First-principles data

At the PET-MAD-S 1.6 (machine-learned potential) level, InAl5P2Bi4 (Cm) shows a formation energy of -0.1 eV/atom. According to DFT (PBEsol), Pd2AlSn (P21/c, monoclinic) ([001] axis strained by -2.4%, remaining dimensions unchanged) (remark: doubtful) has a density of states within about 0.4 eV of the Fermi level of 0.265 states/eV per atom and an energy relative to the unstrained cell of 5.999 meV/atom. According to HSE12s, Ir3Co (I4/mmm, tetragonal) (-2% [001] uniaxial strain) has a computed band gap of 0.0 eV. At the r2SCAN meta-GGA level, PbLa2ZrO6 (R32, rhombohedral) shows an electron effective mass of 1.77 m_e. According to DFT (PBEsol), Mg8Pt4Pd2LiZn (P2/m, monoclinic) has a formation energy of -0.7 eV/atom. According to HSE06 hybrid DFT, Y3NbO7 (Pnma) has a computed band gap of 4.5 eV. At the MACE-MPA-0 (machine-learned potential) level, Hg3STe2 (C2, monoclinic) (ordering with C2 symmetry, 38% of pairs unlike) shows a volume of 32 Å³/atom. At the HSE06 hybrid DFT level, HfNiSi3 (Cmmm) shows a volume of 15 Å³/atom. According to r2SCAN meta-GGA, C6H10O6 (C2, monoclinic) (2 GPa) (remark: doubtful) has a hole mass (harmonic mean over directions) of 2.522 m_e. According to N12, LaCdAg3Si2 (Amm2, orthorhombic) (fixed LaCuAg3Si2 cell) (remark: doubtful: the k-mesh, or the interpolation on it, may be too coarse) has a density of states within about 0.2 eV of the Fermi level of 0.317 states/eV per atom. At the CHGNet 0.3.0 (machine-learned potential) level, Ba3SrNi2As2O12 (P-4m2) shows a bulk modulus of 146 GPa. According to HSE06 hybrid DFT, PbCaSn2O6 (P4/mmm) has a volume of 13 Å³/atom. At the r2SCAN meta-GGA level, NbCoCu4 (F-43m, cubic) shows a Poisson's ratio (Hill average) of 0.333, a longitudinal speed of sound in a polycrystal of 5.664 km/s, a transverse speed of sound in a polycrystal of 2.837 km/s and an elastic Debye temperature of 410.9 K. According to LC-ωPBE, KHF2 (C2/m, monoclinic) (fixed TlHF2 cell) has a computed band gap of 13.7 eV. According to rVV10, C3Br3N3 (C2/c) has a mean distance from the Br site to its first shell of neighbours of 1.901 Å. According to AM05+U, Pb4CdS2Se3 (R-3m, rhombohedral) has an electron effective mass of 0.13 m_e. According to r2SCAN+rVV10, C18H14O2Se2 (P-1, triclinic) has a formation energy of 0.0 eV/atom. According to r2SCAN meta-GGA, VMo3 (Fm-3m) (remark: doubtful: two programs disagree under PBEsol) has a refractive index at 589 nm of 3.790, an extinction coefficient at 589 nm of 3.808 and an extinction coefficient at 193 nm of 3.169. At the DFT (PBEsol) level, Cd3HgS4 (Pmm2, orthorhombic) shows a volume of 25 Å³/atom. According to r2SCAN meta-GGA, KCaHgSb (P-43m, cubic) (fixed KBaHgSb cell) has a bulk modulus of 13 GPa. According to MGGAC, RhSn2 (I4/mcm, tetragonal) ((001)-plane biaxial strain: -1%) has a computed band gap of 0.0 eV. When unstrained RhSn2 (C16, I4/mcm) is measured, the band gap is 0 eV (a metal, no gap). According to r2SCAN meta-GGA, Ga2AlN2P (Imm2) (+1% biaxial strain in the (010) plane) has a lattice constant a of 3.429 Å, a lattice constant b of 10.08 Å, a lattice constant c of 4.841 Å, a density of 4.472 g/cm³, a mean distance to the nearest neighbour of 1.994 Å and a shortest distance from Ga to its first shell of neighbours of 1.977 Å. At the r2SCAN meta-GGA level, InAl3P2SbAs (Cm, monoclinic) ((100)-plane biaxial strain: -1%) shows a hole mass (harmonic mean over directions) of 0.260 m_e, an energy relative to the unstrained cell of 2.473 meV/atom and a mean in-plane stress, positive in tension of -1.641 GPa. At the SevenNet-0 (machine-learned potential) level, YScO4 (Cm, monoclinic) ((001)-plane biaxial strain: +1%) shows a volume of 12 Å³/atom. At the MACE-MPA-0 (machine-learned potential) level, Pt4Cu5Al3 (P3m1, trigonal) shows a volume of 14 Å³/atom. According to r2SCAN meta-GGA, Na4TeO5 (I4, tetragonal) has a volume of 13 Å³/atom. In the lab, Na4TeO5 (P-1) shows a volume of 11.88 Å³/atom (diffraction). According to HSE06 hybrid DFT, Zn6Sn (R-3m) has a computed band gap of 0.0 eV. According to HSE06+D3, TiS3 (P21/m, monoclinic) ([010]–[001] shear strain: +1.5%) has a computed band gap of 1.0 eV. Measurements on unstrained TiS3 (P21/m) find a band gap of 1.3 eV. At the DFT (PBEsol) level, Mg2Cd5S5Se2 (R3m) shows a volume of 20 Å³/atom. According to HSE06 hybrid DFT, BeCdSnPbP4 (I-4, tetragonal) has a computed band gap of 0.8 eV. At the HSE06 hybrid DFT level, HfScIr2 (P42/mmc, tetragonal) (+2.4% [100] uniaxial strain) shows a computed band gap of 0.0 eV. At the r2SCAN meta-GGA level, GaAlNSb (P3m1, trigonal) shows a volume of 19 Å³/atom.